Zr2WGe2 in P4/mbm was studied in r2SCAN, where its mean atomic volume equals 18 Å³ per atom.
Within LDA, MgCu₂SnSe₄ in P-42m is found to have a mean atomic volume of 23 Å³ per atom.
HfNbCr₄ in F-43m was studied in PBEsol, where its mean atomic volume equals 14 Å³ per atom.
RuSi₂ in P4/mmm was studied in PET-OMat-S (machine-learned potential), where its mean atomic volume equals 15 Å³ per atom.
Cu2AuGaSe2S2 in P-42m (2 + 2 superlattice) was studied in PBEsol, where its mean atomic volume equals 20 Å³ per atom.
Within PET-OMat-S (machine-learned potential), ScCo₂AlGa in Cmmm (1 + 1 superlattice) is found to have a mean atomic volume of 15 Å³ per atom.
Within PET-OMAD-S (machine-learned potential), MgAl₂S₄ (magnesium thioaluminate) in I-4 is found to have a mean atomic volume of 22 Å³ per atom. Experimentally, MgAl2S4 (Pnma) has a volume of 19.10 Å³/atom (diffraction).
Within PET-OMAD-S (machine-learned potential), TaAsP in Cm is found to have a mean atomic volume of 17 Å³ per atom.
HfZrCu₂Sn₄ in P4mm was studied in r2SCAN, where its mean atomic volume equals 20 Å³ per atom.
Within HSE06, ZrNiGe in Pnma is found to have a mean atomic volume of 15 Å³ per atom.
Within r2SCAN, tetragonal barium peroxide (remark: doubtful: two programs disagree under PBEsol) is found to have a mean atomic volume of 17 Å³ per atom. In the lab, BaO2 (I4/mmm) shows a volume of 16.33 Å³/atom (diffraction).
Within GFN1-xTB (tight binding), PbSiGe₆C₂ in Imm2 (1 + 1 superlattice) (remark: doubtful: it relaxed to a cell whose proportions differ from the given one's by over 8%) is found to have a mean atomic volume of 19 Å³ per atom.